DFT results

Within r²SCAN, KNa2BiBr6 in R3 (remark: without LO-TO splitting) is found to have a top zone-centre optical mode of 166 1/cm.

Within r²SCAN, ordered Ge₀.₂₅Si₀.₇₅C in P-4m2, No. 115 (under uniaxial strain of -3% in the [001] direction) (remark: without LO-TO splitting) is found to have a top zone-centre optical mode of 913 1/cm.

Within r²SCAN, CrPd₃ in Pm-3m, No. 221 (at the lattice parameters of CrRh₃) (remark: without LO-TO splitting) is found to have a top zone-centre optical mode of 264 1/cm.

ScAlN2 in R-3m (at 16 GPa) was studied in GGA-PBEsol (remark: without LO-TO splitting), where its top zone-centre optical mode equals 732 1/cm.

Within CHGNet 0.3.0 (machine-learned potential), AuAg₂ in C2/m, No. 12 (-1.5% equibiaxial strain in (001)) (remark: without LO-TO splitting) is found to have a top zone-centre optical mode of 133 1/cm.

LaPbSbO₆ in P312, No. 149 (under 15 GPa) was studied in GGA-PBEsol (remark: without LO-TO splitting), where its top zone-centre optical mode equals 714 1/cm.

Within PET-OMat-S (machine-learned potential), Cu3Au-type MnNi₃ (remark: without LO-TO splitting) is found to have a top zone-centre optical mode of 287 1/cm.

In the lab, InN (F-43m) shows a highest zone-centre phonon of 457 cm⁻¹ (film, Raman scattering). InN (indium nitride) (shear strain of +1.5% between the [1-100] and [0001] directions) was studied in GGA-PBEsol (remark: without LO-TO splitting), where its top zone-centre optical mode equals 560 1/cm.

Within PET-OMat-S (machine-learned potential), ordered Rb₂S₀.₅Te₀.₅ in R-3m, No. 166 (remark: without LO-TO splitting) is found to have a top zone-centre optical mode of 151 1/cm.

Within PET-OMAD-S (machine-learned potential), PdCu4Sb in F-43m (remark: without LO-TO splitting) is found to have a top zone-centre optical mode of 328 1/cm.

Ni₃B (trinickel boride) in R-3c, No. 167 was studied in SevenNet-l3i5 (machine-learned potential) (remark: without LO-TO splitting), where its top zone-centre optical mode equals 725 1/cm.

In the lab, unstrained WP2 (Cmc21) shows a highest zone-centre phonon of 550 cm⁻¹ (single crystal, Raman scattering). Within PET-OMAD-S (machine-learned potential), WP₂ (tungsten diphosphide) in Cmc2₁, No. 36 (-2% equibiaxial strain in (001)) (remark: without LO-TO splitting) is found to have a top zone-centre optical mode of 531 1/cm.

Within SevenNet-0 (machine-learned potential), Ga₂Si₂O₇ in C2/m, No. 12 (remark: without LO-TO splitting) is found to have a top zone-centre optical mode of 1170 1/cm.

Within HSE, CdCo₂P₂ in I4/mmm, No. 139 (+1.5% biaxial strain in (100), no Poisson relaxation) (remark: without LO-TO splitting) is found to have a top zone-centre optical mode of 484 1/cm.

Within SevenNet-0 (machine-learned potential), TaS₂F in Imma, No. 74 (remark: without LO-TO splitting) is found to have a top zone-centre optical mode of 575 1/cm.

La₂Sn₂S₃OCl₂ in Pm, No. 6 was studied in GGA-PBEsol (remark: without LO-TO splitting), where its top zone-centre optical mode equals 431 1/cm.

Rb₂WOCl₅ in I4mm, No. 107 (under uniaxial strain of +1.5% in the [001] direction, other dimensions fixed) was studied in PET-OMat-S (machine-learned potential) (remark: without LO-TO splitting), where its top zone-centre optical mode equals 875 1/cm.

Within PET-OMat-S (machine-learned potential), ScPtPd₂ in P4/mmm, No. 123 (under 5 GPa) (remark: without LO-TO splitting) is found to have a top zone-centre optical mode of 221 1/cm.

In experiments on unstrained In2S3 (beta, I41/amd), the highest zone-centre phonon is 368 cm⁻¹ (300 K, Raman). ε-indium sulfide (+0.5% equibiaxial strain in (10-10)) was studied in PET-MAD-S 1.6+D3(BJ) (machine-learned potential) (remark: without LO-TO splitting), where its top zone-centre optical mode equals 351 1/cm.

Within HSE, Ti3ZnN in P63/mmc (remark: without LO-TO splitting) is found to have a top zone-centre optical mode of 833 1/cm.

Within vdW-DF3-opt2, V₂Te in P4/nmm, No. 129 (remark: without LO-TO splitting) is found to have a top zone-centre optical mode of 304 1/cm.

Within r²SCAN, La₆MoO₁₂ in R-3, No. 148 (+1.5% equibiaxial strain in (10-10)) (remark: without LO-TO splitting) is found to have a top zone-centre optical mode of 709 1/cm.

Within r²SCAN, LiAlO₂ (lithium aluminate) in I-42d, No. 122 (at the lattice parameters of LiGaO₂) (remark: without LO-TO splitting) is found to have a top zone-centre optical mode of 742 1/cm.

MgCu2ZnGa2 in P-3m1 was studied in HSE (remark: without LO-TO splitting), where its top zone-centre optical mode equals 243 1/cm.

Within r²SCAN, MgHg2S3 in Immm (remark: without LO-TO splitting) is found to have a top zone-centre optical mode of 255 1/cm.

FeAu₃ in Pmmn, No. 59 was studied in r²SCAN (remark: without LO-TO splitting), where its top zone-centre optical mode equals 171 1/cm.

Within GGA-PBEsol, RuIn3 in P42/mnm (+0.8% uniaxial strain along [110]) (remark: without LO-TO splitting) is found to have a top zone-centre optical mode of 248 1/cm.

Within GGA-PBEsol, Na4Br2IClF4 in Amm2 (remark: without LO-TO splitting) is found to have a top zone-centre optical mode of 395 1/cm.

Ta₂W₂Cu in I4/mmm, No. 139 was studied in HSE (remark: without LO-TO splitting), where its top zone-centre optical mode equals 205 1/cm.

Within GGA-PBEsol, LiBa₄CuC₂O₁₀ in I-42m, No. 121 (under uniaxial strain of +1.5% in the [100] direction, other dimensions fixed) (remark: without LO-TO splitting) is found to have a top zone-centre optical mode of 1438 1/cm.

Cu2PtIn in I4/mmm was studied in GGA-PBEsol (remark: without LO-TO splitting), where its top zone-centre optical mode equals 210 1/cm.

Ni2In in Fd-3m was studied in HISS (remark: without LO-TO splitting), where its top zone-centre optical mode equals 340 1/cm.